DFT results

Compound	Symmetry	Theory	Remark	Result	measured
MgCd2ZnTe4	I-4	DFT (PBEsol)	-	shear modulus (Hill average) 15.32 GPa; Young's modulus (Hill average) 40.99 GPa; elastic constant C11 54.54 GPa; elastic constant C12 35.93 GPa	-
Al3CoTi2	P4mm	MACE-MPA-0 (machine-learned potential)	-	shear modulus (Hill average) 53.36 GPa; Young's modulus (Hill average) 141.2 GPa; elastic constant C11 191.0 GPa; elastic constant C12 93.42 GPa; elastic constant C13 119.6 GPa; elastic constant C33 150.8 GPa	-
NbMo2	P-3m1	PET-OMAD-S (machine-learned potential)	-	shear modulus (Hill average) 75.15 GPa; Young's modulus (Hill average) 202.8 GPa; elastic constant C11 321.1 GPa; elastic constant C12 166.0 GPa; elastic constant C13 187.7 GPa; elastic constant C33 289.2 GPa	-
SnGeSSe	Pmn2_1	DFT-LDA	-	shear modulus (Hill average) 25.09 GPa; Young's modulus (Hill average) 62.38 GPa; Poisson's ratio (Hill average) 0.243	-
SnGe3	Fmm2	GFN1-xTB (tight binding)	-	shear modulus (Hill average) 19.90 GPa; Young's modulus (Hill average) 54.15 GPa; Poisson's ratio (Hill average) 0.360; Vickers hardness (empirical estimate) 3.005 GPa; longitudinal speed of sound in a polycrystal 4.215 km/s; transverse speed of sound in a polycrystal 1.970 km/s	-
Pd3NiPt4Si8	Pm	PET-OMat-S (machine-learned potential)	-	shear modulus (Hill average) 62.40 GPa; Young's modulus (Hill average) 165.4 GPa; highest zone-centre vibration of the computed cell 403.7 cm⁻¹; energy of mixing from PtNiSi2 and PtPdSi2 in the Pm structure 4.481 meV/atom	-
ZnSnO3	C2/m	DFT (PBE)	-	shear modulus (Hill average) 45.75 GPa; Young's modulus (Hill average) 121.5 GPa	-
Al3Ga2InP6	Cm	PET-OMat-S (machine-learned potential)	-	shear modulus (Hill average) 43.79 GPa; Young's modulus (Hill average) 110.0 GPa; highest zone-centre vibration of the computed cell 429.5 cm⁻¹	-
CdMg2Ca2O5	Immm	MACE-MPA-0 (machine-learned potential)	-	shear modulus (Hill average) 77.84 GPa; Young's modulus (Hill average) 192.9 GPa; highest zone-centre vibration of the computed cell 544.3 cm⁻¹; energy of mixing from Mg4CdO5 and Ca4CdO5 in the Immm structure 37.08 meV/atom; Poisson's ratio (Hill average) 0.239; longitudinal speed of sound in a polycrystal 7.219 km/s	-
InAl3C3	P-6m2	PET-OMAD-S (machine-learned potential)	-	shear modulus (Hill average) 37.06 GPa; Young's modulus (Hill average) 101.3 GPa; elastic constant C11 209.7 GPa; elastic constant C12 135.8 GPa; elastic constant C13 43.75 GPa; elastic constant C33 277.9 GPa	-
zincblende SnGe	-	GFN1-xTB (tight binding)	-	shear modulus (Hill average) 22.64 GPa; Young's modulus (Hill average) 60.86 GPa; elastic constant C11 86.52 GPa; elastic constant C12 54.39 GPa; elastic constant C44 28.49 GPa; Poisson's ratio (Hill average) 0.344	-
Rh3Pt5	I4/mmm	DFT (PBE)	-	shear modulus (Hill average) 93.96 GPa; Young's modulus (Hill average) 250.7 GPa; Poisson's ratio (Hill average) 0.334; longitudinal speed of sound in a polycrystal 4.613 km/s; transverse speed of sound in a polycrystal 2.303 km/s; elastic Debye temperature 311.6 K	-
NbTiCN	I-4m2	PET-OMat-S (machine-learned potential)	-	shear modulus (Hill average) 166.2 GPa; Young's modulus (Hill average) 414.6 GPa; highest zone-centre vibration of the computed cell 712.1 cm⁻¹; energy of mixing from TiNbN2 and TiNbC2 in the P4/mmm structure -34.53 meV/atom	NbTiCN (alloy, Fm-3m): Young's modulus = 460 GPa (sound velocity)
In4Se3S	Pmn2_1	PET-MAD-S 1.6+D3(BJ) (machine-learned potential)	-	shear modulus (Hill average) 15.33 GPa; Young's modulus (Hill average) 39.19 GPa; Poisson's ratio (Hill average) 0.278	-
MoWSe2Te2	Pmn2_1	PBE+D3(BJ)	-	shear modulus (Hill average) 30.12 GPa; Young's modulus (Hill average) 74.83 GPa; Poisson's ratio (Hill average) 0.242	-
Hg4TeSe3	P-43m	DFT-LDA	doubtful	shear modulus (Hill average) 10.22 GPa; Young's modulus (Hill average) 28.99 GPa; transverse speed of sound in a polycrystal 1.119 km/s; elastic Debye temperature 122.1 K	-
ZnMgO2	P-4m2	PBEsol+D3(BJ)	-	shear modulus (Hill average) 32.26 GPa; Young's modulus (Hill average) 89.68 GPa; energy of mixing from ZnO and MgO in the F-43m structure -23.57 meV/atom	-
ZrHfGe2S2	P4mm	PET-MAD-S 1.6 (machine-learned potential)	-	shear modulus (Hill average) 74.00 GPa; Young's modulus (Hill average) 184.8 GPa; elastic constant C11 199.9 GPa; elastic constant C12 86.83 GPa; elastic constant C13 74.07 GPa; elastic constant C33 235.4 GPa	-
PdCo2Fe3	Cmmm	MACE-MPA-0 (machine-learned potential)	doubtful: it relaxed to a cell whose proportions differ from the given one's by over 8%	shear modulus (Hill average) 72.58 GPa; Young's modulus (Hill average) 193.4 GPa; Poisson's ratio (Hill average) 0.333; longitudinal speed of sound in a polycrystal 5.775 km/s; transverse speed of sound in a polycrystal 2.893 km/s; elastic Debye temperature 416.2 K	-
InGaAl2O6	R3	DFT (PBEsol)	-	shear modulus (Hill average) 101.3 GPa; Young's modulus (Hill average) 262.0 GPa; highest zone-centre vibration of the computed cell 677.9 cm⁻¹; energy of mixing from InAlO3 and GaAlO3 in the R32 structure 3.947 meV/atom; Poisson's ratio (Hill average) 0.293; longitudinal speed of sound in a polycrystal 7.820 km/s	-
In5AlY2	I4/mmm	PET-MAD-S 1.6 (machine-learned potential)	-	shear modulus (Hill average) 31.95 GPa; Young's modulus (Hill average) 80.92 GPa; highest zone-centre vibration of the computed cell 213.6 cm⁻¹; energy of mixing from YAl3 and YIn3 in the Pm-3m structure 22.68 meV/atom; Poisson's ratio (Hill average) 0.266; longitudinal speed of sound in a polycrystal 3.824 km/s	-
SnZnCdGeO6	R3	MACE-MPA-0 (machine-learned potential)	-	shear modulus (Hill average) 43.13 GPa; Young's modulus (Hill average) 111.8 GPa; elastic constant C11 257.7 GPa; elastic constant C12 118.5 GPa; elastic constant C13 40.19 GPa; elastic constant C33 80.63 GPa	-
In3AlPAs2Sb	Pm	DFT (PBE)	doubtful	shear modulus (Hill average) 27.34 GPa; Young's modulus (Hill average) 69.55 GPa; Poisson's ratio (Hill average) 0.272; Vickers hardness (empirical estimate) 4.128 GPa; longitudinal speed of sound in a polycrystal 4.233 km/s; transverse speed of sound in a polycrystal 2.368 km/s	-
Sn5SiGe6	P31m	r2SCAN meta-GGA	-	shear modulus (Hill average) 38.81 GPa; Young's modulus (Hill average) 95.19 GPa; highest zone-centre vibration of the computed cell 365.7 cm⁻¹; energy of mixing from SiGe and SnGe in the P63mc structure 10.94 meV/atom; Poisson's ratio (Hill average) 0.226; Vickers hardness (empirical estimate) 5.860 GPa	-